Computed values

Within r2SCAN meta-GGA, F-43m 3C-SiC with Al impurities filling 3.7% of the Si sites (N_Al = 1.8×10²¹ cm⁻³) (periodic array of neutral dopants, at the undoped r2SCAN lattice) (remark: the same calculation in HSE06 missed its lab check) is found to have a rigid-band optical mass change on switching on spin-orbit coupling (undoped host at the same hole concentration) of 0.0 %. The band of the antisymmetric deformation of CH3 bonded to C (4 modes per cell) at the reacting site after the step O-H* + Hf(MeCp)2Me(OMe) → O-Hf(MeCp)2(OMe)* + CH4 on alpha-cristobalite SiO₂ (101) surface carrying 4.9 × 10¹⁴ single silanols/cm² (1.6 nm² cell) was studied in r2SCAN+rVV10 (remark: such values missed their lab check in r2SCAN+rVV10; the product may have lower forms), where its intensity-weighted harmonic frequency ΣI_iω_i/ΣI_i equals 1477 cm^-1 and its harmonic frequency ω of the deuterated analog (D for H) equals 1056 cm^-1. Within RPBE//rev-vdW-DF2, the reaction O2* → 2 O* on Ru(0001) precovered with 1.9 (Cp) per nm² (1.59 nm² cell) (remark: any barrier to entering the layer is left out; the saddle is mainly another motion than the bond's breaking) is found to have an E_TS relative to the gas-phase reactant of -1.38 eV. An O vacancy defect complexed with H in an interstitial position (Vac_O–Hᵢ) in m-HfO₂ (charge +1, at a 3-fold site of O, C1 symmetry, local vibrational mode: the 2nd highest of 2) was studied in HSE06 at r2SCAN's lattice (remark: the H fills the vacancy), where its harmonic wavenumber equals 1113 cm^-1. N_O-H complex near the a-HfO₂/a-InGaZn₄O₇ interface (2.7 Å into the amorphous InGaZn4O7 from interface 1) was studied in r2SCAN meta-GGA (remark: one site in one model; the glass itself may hold the carrier; the passivant doesn't stay bonded at the defect; includes a wider rearrangement of the stack; the same calculation in HSE06 missed its lab check), where its E_t − E_v (+4/0), a-InGaZn₄O₇ equals 0.66 eV. Within r2SCAN on HSE06 geometries, Fe in an interstitial position complexed with H in an interstitial position (Feᵢ–Hᵢ) in c-Si (charge 0, spin 3/2, about Cs symmetry, nucleus: Si with 4 Si at 2.34 to 2.42 Å and 1 Fe at 2.49 Å, 2.49 Å from the atom with the most spin) is found to have a spin density integrated over the atom's Voronoi cell of 0.038 electrons. the gas-phase ion-pair formation e⁻ + YCl2(NHMe) → YCl2⁻ + NHMe⁺ (rearranged) + e⁻ was studied in B2GP-PLYP-D3(BJ)//ωB97X-D3(BJ) (remark: not checked against measurements), where its thermochemical threshold at 0 K equals 8.41 eV. Within optB88-vdW//rev-vdW-DF2, the reaction CHC* → CH* + C* on Si-terminated ZrSi2(021) (axes c < a < b) (remark: not checked against measurements) is found to have a reaction energy E_rxn, non-interacting separate adsorbates of -0.69 eV. Within RPBE on r2SCAN geometries, vacancy-mediated Co diffusion in Cu (space group Fm3̄m) (on Cu's site, paired with a vacancy of Cu) (remark: the same calculation in r2SCAN missed its lab check on differences between solutes) is found to have a Q with thermal equilibrium vacancies of 1.75 eV and a diffusion activation energy at constant vacancy concentration of 0.79 eV. Within RPBE//rev-vdW-DF2, Ta(CH₃O)₃(NH₃) adsorbed on the nitrogen-terminated (101̄1) face of epsilon-phase TaN (remark: the same calculation in rev-vdW-DF2 missed its lab check) is found to have a ΔE_f (vs. Ta(s), CH₄(g), H₂O(g), NH₃(g), H₂(g)) of 0.25 eV. Within DFT (PBEsol), the (320) surface of NiAl (space group Pm-3m) (unreconstructed, vicinal to (110), second lowest-energy edge termination in PBEsol at midway chemical potentials, whose least coordinated atom is Ni with 8 neighbours, with 0.5 fewer Al atoms per period than the crystal and its terraces would have) (remark: not checked against measurements) is found to have a work function of 4.7 eV. In experiments on NiAl (CsCl structure (B2), Pm-3m), the work function is 4.81 eV ((110) face, photoemission low-energy cutoff). Within optB88-vdW//rev-vdW-DF2, the decomposition of surface-bound MoO₂Br₂ to surface-bound MoOBr₂ and oxygen adatom on Mo(110) (remark: the same calculation in rev-vdW-DF2 missed its lab check; it probably has a faster way to split; further bonds break past the saddle) is found to have a transition-state energy relative to the adsorbed reactant of 0.34 eV and an E_TS relative to the gas-phase reactant of -5.03 eV. The reaction TaCl5 → TaCl5* (between the inhibitors) at a full inhibitor layer of (dimethylamino)trimethylsilane (bound by SiMe3(NMe2) → SiC5H14N* + ½ H2; 2.0 per nm²) on bare tungsten(110) (1.48 nm² cell) was studied in r2SCAN+rVV10 (remark: not checked against measurements; the inhibitors move aside, over an unknown barrier; the top may be a constrained point on the way into the layer), where its apparent activation energy relative to the separated reactants equals -0.59 eV and its activation barrier relative to the adsorbed state equals 0.33 eV. the reactant complex of the gas-phase reaction Hf(CH3)2Cp2 + Si(OH)2(OSiH3)2 → Hf(OSi(OH)(OSiH3)2)(CH3)Cp2 + CH4 (singlet; second reactant: a molecular model of a geminal silanol; surface modeled: silica) was studied in ωB97X-D3(BJ), where its r_Hf–C (bond cleaved in the reaction) equals 2.27 angstrom, its MBO of the Hf–C bond that breaks in the reaction equals 1.01, its r_H–O (bond cleaved in the reaction) equals 0.97 angstrom, its MBO of the H–O bond that breaks in the reaction equals 0.88, its distance between the Hf and O atoms that become bonded in the reaction equals 4.10 angstrom and its bond order (Mayer) of the Hf–O bond formed on going from reactants to products equals 0.00. the aqueous cleavage of the Ga-N bond of Ga(OH)2(H2O)-NHGa(OH)2(H2O) (a cluster model of GaN) by HF2⁻ with NH4⁺ (3 further explicit waters, etchant at 1 mol/L, its parts already together, a path on which the metal first binds the new group) was studied in ωB97M-V/SMD//B3LYP-D4 (remark: this method missed its lab check; the metal has fewer neighbors than in many solids, so may react far more easily than its film; the metal may hold too few waters; ωB97M-V's barriers on metals are below measured ones; forms with a further bridge, which can be much lower, were left out), where its gas-phase electronic contribution to the activation free energy at 25 °C equals 70.9 kJ/mol, its continuum solvation contribution to ΔG‡ at 25 °C equals 12.8 kJ/mol, its zero-point component ΔE_ZPE of the Gibbs activation energy at 25 °C equals -10.6 kJ/mol, its thermal contribution to the activation enthalpy (excluding zero-point energy) at 25 °C equals 1.8 kJ/mol and its −TΔ‡S (25 °C) equals -6.1 kJ/mol. Within DFT (PBEsol), perovskite SrTiO₃ with 1 Sr replaced by La and 1 Ti by Al in a supercell of 8 formula units (one quasi-random cell, stress-free, space group P1) (remark: not checked against measurements) is found to have a calculated E_g of 2.0 eV.